DFT results

formula & space group & system & functional & remark & result & observed \\
\hline
Si2 Ta3 W1 & #5 & +2.4% shear strain between [001] and [010] & DFT-r2SCAN & - & near-Fermi-level density of states (DOS, window half-width ≈ 0.4 eV) 0.572 states/eV per atom; strain energy 3.582 meV/atom; tangential stress 3.063 GPa & - \\
Te1 Zn1 & #186 & - & DFT-r2SCAN & - & mean atomic volume 29 Å^3/atom & Te1 Zn1 (F-43m): volume = 28.22 Å³/atom (diffraction) \\
S8 Sn3 W1 & #166 & -1.6% biaxial strain in the (0001) plane & DFT-PBE & - & mean atomic volume 24 Å^3/atom & - \\
Al1 Mn3 & #139 & +1% biaxial strain in the (001) plane & DFT-r2SCAN & doubtful & strain energy 1.223 meV/atom; direction-averaged in-plane stress σ_ip (positive for tension) 1.638 GPa & - \\
SnGe3 & P63mc & - & DFT-PBEsol & - & lattice parameter along the a axis 4.167 Å; cell length c 13.68 Å; theoretical density 5.436 g/cm3; ⟨d_NN⟩ 2.516 Å; distance from tin to the closest atom in its first coordination shell 2.594 Å; largest Sn–ligand distance in the first coordination shell 2.640 Å & - \\
Ag1 Bi3 & #221 & - & MACE-MPA-0 (machine-learned potential) & - & polycrystalline longitudinal elastic wave velocity v_l 2.289 km s⁻¹; v_t (polycrystal) 0.791 km s⁻¹; Debye temperature from elastic constants 87.17 K & - \\
Ge3 Se4 Sn1 & #6 & +3% biaxial strain in the (001) plane, other dimensions held & PBE0 & - & calculated E_g 2.0 eV & - \\
Si3C & P-4m2 & +1.2% biaxial strain in the (001) plane & SevenNet-0 (machine-learned potential) & doubtful: it relaxed to a cell whose proportions differ from the given one's by over 8% & mean atomic volume 15 Å^3/atom & - \\
cubic perovskite SrTiO₃ & - & +2.4% uniaxial strain along [110] & DFT-PBE & - & mean atomic volume 12 Å^3/atom & unstrained SrTiO3 (Pm-3m): volume = 11.91 Å³/atom (diffraction) \\
As1 Br2 Pb2 Rb1 & #187 & - & DFT-r2SCAN & - & E_f -1.0 eV/atom & - \\
I1 Li1 & #225 & - & DFT-PBEsol & - & theoretical density 4.324 g/cm3; ⟨d_NN⟩ 2.951 Å; lattice parameter along the a axis 5.902 Å; avg. NN distance at the I site (6 neighbors) 2.951 Å & density = 4.061 g/cm³ (NaCl structure, 298 K, X-ray density, X-ray diffraction), a = 6 Å (rock salt, X-ray diffraction) \\
As3 Mn1 O13 Pb4 & #160 & - & DFT-r2SCAN & - & maximum local spin moment 3.790 Bohr magnetons & - \\
coloradoite (HgTe) & - & at 2 GPa & Stillinger-Weber (force field) & - & mean atomic volume 32 Å^3/atom & HgTe (F-43m) at ambient pressure: volume = 33.70 Å³/atom (diffraction) \\
Cu1 Pd1 Sn2 & #164 & - & DFT-PBE & - & lowest Γ-point phonon frequency excluding acoustic modes (imaginary reported as negative) 108.2 cm^-1 & - \\
Al1 Ga2 Sb3 & #44 & - & PET-MAD-S 1.6 (machine-learned potential) & - & mean atomic volume 29 Å^3/atom & - \\
rhombohedral GeTe & - & -1.5% biaxial strain in the (11-20) plane, other dimensions held & SevenNet-0 (machine-learned potential) & - & lowest Γ-point phonon frequency excluding acoustic modes (imaginary reported as negative) 75.16 cm^-1 & - \\